Computed values

We ran r2SCAN+rVV10 on w-ZnO:Be with Be at 25% of cation sites ((0001) film at +1% biaxial strain, one quasi-random Zn36Be12O48 cell) (remark: not checked against measurements) and found that its a-axis lattice parameter is 3.120 Å and its c-axis lattice parameter is 4.929 Å.
When half-Heusler CuMgSb in F-43m is calculated with RPBE, the a-axis length is 6.316 Å. In the lab, it shows a = 6.152 Å (cubic fluorite-like).
When wurtzite-type AlN with calcium substituted on 25% and silicon on 25% of the cation sites (stress-free, one quasi-random Al24Ca12Si12N48 cell) is calculated with r2SCAN+rVV10 (remark: not checked against measurements), the a-axis lattice parameter is 3.238 Å and the c-axis lattice parameter is 5.075 Å.
We ran LDA on rock salt Al0.75Sc0.25N with Gd on 12.5% of the cation sites (stress-free, one quasi-random Al30Sc12Gd6N48 cell) (remark: not checked against measurements) and found that its a-axis lattice parameter is 4.290 Å.
When an anatase cell of 16 TiO$_{2}$ units with 1 La and 1 Ta occupying Ti positions (lowest arrangement found, stress-free, space group C2, the ideal anatase cell's axes a ≤ b) is calculated with LDA (remark: not checked against measurements), the cell length a is 3.761 Å, the b-axis length is 3.761 Å, the c-axis lattice constant is 9.961 Å, the volume per f.u. is 35.22 Å^3 and the maximum absolute deviation of the lattice angles α, β, γ from 90° is 0.2 degrees.
When AlN:B (12.5 cat%), layered hexagonal structure with the layers fixed flat (stress-free, one quasi-random Al42B6N48 cell) is calculated with r2SCAN+rVV10 (remark: not checked against measurements), the a-axis lattice parameter is 3.155 Å and the c-axis lattice parameter is 4.407 Å.
When SrPdIn2 in Cmcm (axes a < c < b) is calculated with r²SCAN, the a-axis length is 4.548 Å, the cell length b is 10.945 Å and the c-axis lattice parameter is 7.941 Å. Measurements on SrPdIn2 (Cmcm) find a = 4.535, b = 10.798, c = 7.904 Å (powder, X-ray diffraction, on the paper's own axes).
When Y- and V-codoped o-ZrO$_{2}$ (Pca2₁), Y at 3.12% and V at 3.12% of the cation sublattice (stress-free, one quasi-random Zr30YVO64 cell) is calculated with HSE (remark: not checked against measurements), the a-axis lattice parameter is 5.298 Å, the b-axis lattice constant is 5.059 Å and the c-axis lattice parameter is 5.089 Å.
We ran GGA-PBEsol on strontium-doped Hf$_{0.5}$Zr$_{0.5}$O$_{2}$ in the polar Pca2_1 phase, Sr on 3.12% of cation sites with compensating V_O on 1.56% of O sites ((111) film at +1% biaxial strain, one quasi-random Zr16Hf15SrO63 cell) (remark: not checked against measurements) and found that its a-axis lattice parameter is 5.273 Å, its b-axis lattice constant is 5.063 Å and its c-axis lattice parameter is 5.095 Å.
When rock salt ZnO with Ca on 4.17% of the cation sites (stress-free, one quasi-random Zn46Ca2O48 cell) is calculated with LDA (remark: not checked against measurements), the a-axis lattice parameter is 4.233 Å.
When layered hexagonal (held flat) GaN with Hf on 6.25% of the cation sites and compensating vacancies on 2.08% of the cation sites (stress-free, one quasi-random Ga44Hf3N48 cell) is calculated with r2SCAN+rVV10 (remark: not checked against measurements), the a-axis lattice parameter is 3.321 Å and the c-axis lattice parameter is 4.731 Å.
We ran GGA-PBEsol on rutile-type TiO$_{2}$ with 2 substitutional Al on the Ti sublattice and 1 vacancy on the O sublattice per 8-formula-unit cell (lowest arrangement found, (100) film at +2% biaxial strain, space group P1, the ideal rutile cell's axes) (remark: not checked against measurements) and found that its cell length a is 4.446 Å, its b-axis length is 4.640 Å, its c-axis lattice constant is 3.007 Å, its volume per f.u. is 30.99 Å^3 and its maximum absolute deviation of the lattice angles α, β, γ from 90° is 2.1 degrees.
When a (111) rs-SrO/rs-BaO SL (1 and 1 cation planes in turn, stress-free, space group R-3m, pseudocubic axes a ≤ b ≤ c) is calculated with GGA-PBEsol (remark: not checked against measurements), the cell length a is 5.309 Å, the b-axis length is 5.309 Å, the c-axis lattice constant is 5.309 Å, the volume per f.u. is 37.40 Å^3 and the maximum absolute deviation of the lattice angles α, β, γ from 90° is 0.2 degrees.
We ran LDA on ZnO:Mg (50 cat%), layered hexagonal structure with the layers fixed flat (clamped to the wurtzite phase's (0001) plane at 0% biaxial strain, one quasi-random Zn24Mg24O48 cell) (remark: not checked against measurements) and found that its a-axis lattice parameter is 3.215 Å and its c-axis lattice parameter is 4.553 Å.
We ran r²SCAN on cubic rocksalt (B1) Al$_{0.75}$Sc$_{0.25}$N with 2.08% lutetium substitution on the cation sublattice (stress-free, one quasi-random Al35Sc12LuN48 cell) (remark: not checked against measurements) and found that its a-axis lattice parameter is 4.194 Å.
We ran LDA on polar orthorhombic (Pca21) HfO2 with Mg on 6.25% of the cation sites and compensating vacancies on 3.12% of the O sites ((111) film at +2% biaxial strain, one quasi-random Hf30Mg2O62 cell) (remark: not checked against measurements) and found that its a-axis lattice parameter is 5.201 Å, its b-axis lattice constant is 5.024 Å and its c-axis lattice parameter is 5.026 Å.